compound, space group, system, measured, method, remark, net magnetization [μB/atom]
CoNi₂Ga, No. 123, -, -, r2SCAN+SOC, -, 0.5
L12 Fe₃Pt, No. 221, -1.2% (110) biaxial strain, "unstrained Fe3Pt (Cu3Au type, Pm-3m): saturation moment per atom 2.24 μB (0 K, ordered state)", DFT (PBEsol), -, 2.0
LaMnSbO₆, No. 149, -3% (10-10) biaxial strain, -, mTASK, -, 0.3
Co₄Ni, No. 71, "+2.4% (100) biaxial strain, out-of-plane dimension fixed", -, HSE06 hybrid DFT, -, 1.8
Ti₂Te₃, No. 166, -, -, r2SCAN meta-GGA, -, 0.4
FeTaTe₃, No. 11, -, -, r2SCAN meta-GGA, -, 0.5
Sr₂Cr₃As₂O₂, No. 119, -, -, HSE06 hybrid DFT, -, 0.4
BaVF₆, No. 166, -, -, r2SCAN+rVV10, -, 0.1
Sc2CrMn2Fe, C2/m, -, -, r2SCAN meta-GGA, doubtful, 0.6
HfV₂S₂Se₄, No. 156, -, -, SCAN+rVV10, -, 0.2
MoCo₃, No. 59, -, -, AM05, -, 0.3
MnAlF₅, No. 71, +1.6% (100) biaxial strain, -, DFT (PBEsol), -, 0.7
CoPt₅Fe₂, No. 139, -, -, BEEF-vdW, -, 1.3
ZrIrCoAl, F-43m, +1.2% biaxial strain in the (001) plane, -, SCAN, -, 0.2
NbIrTiAl, No. 216, at the lattice parameters of NbIrCuAl, -, DFT (PBEsol), -, 0.5
Sc₄RhIn, No. 123, at the lattice parameters of Hf₄RhIn, -, DFT (PBEsol), -, 0.3
CoCu₂, No. 189, -, -, DFT (PBEsol), -, 0.5
Co₆ZnGaSn₄, No. 191, at the lattice parameters of Co₆ZnGaGe₄, -, GAM, -, 0.2
CuCrO2, Cmcm, +1.5% uniaxial strain along [100], -, r2SCAN meta-GGA, -, 0.0
Co₂AlSi, No. 71, -, -, AM05, -, 0.3
L12 FePd3, Pm-3m, -, saturation moment per atom 1.09 μB (experimental moment per formula unit), HSE06 hybrid DFT, -, 1.1
Fr₂MoCuI₆, No. 225, P = 0.5 GPa, -, HSE06 hybrid DFT, not the ground state, 0.3
Nb3Fe, Fm-3m, on the lattice of Nb3Ru, -, AM05+SOC, -, 0.0
Hg₂MnZnS₂Se₂, No. 1, +3% (001) biaxial strain, -, r2SCAN meta-GGA, -, 0.0